Crystal  Space group  Case  Method  Superconducting critical temperature Tc from the isotropic Eliashberg equations [K]  measured
titanium nitride Ti₄N₃  R3̄m  -  isotropic Eliashberg theory in r²SCAN  2.7  -
D022 HfAl₃  -  -  isotropic Eliashberg theory in r²SCAN  0.0  -
Mo₂GaC MAX phase  -  -  isotropic Eliashberg theory in PBEsol  6.4  superconducting temperature = 4 K (roughly)
vanadium gallium carbide V₄GaC₃  P6₃/mmc  -  isotropic Eliashberg theory in r²SCAN  0.0  -
titanium nitride Ti₄N₅  I4/m  -  isotropic Eliashberg theory in r²SCAN  13.3  -
Ni-Be-Al compound NiBe₄Al  F4̄3m  -  isotropic Eliashberg theory in r²SCAN  0.0  -
TiNb5C5  Cm  -  isotropic Eliashberg theory in PBEsol  0.0  -
Sc4Ga3Ge  Imm2  -  isotropic Eliashberg theory in r²SCAN  0.4  -
CaPdIn4  Pmma  spin-orbit: if heavy  isotropic Eliashberg theory in r²SCAN  0.2  -
Ti₄SiN₂  Cmcm  -  isotropic Eliashberg theory in PBEsol  0.2  -
Heusler Cu₂ZrIn  -  -  isotropic Eliashberg theory in r²SCAN  0.0  -
Nb-Sn compound NbSn₂  Fddd  -  isotropic Eliashberg theory in PBEsol  2.2  superconducting temperature = 2.6 K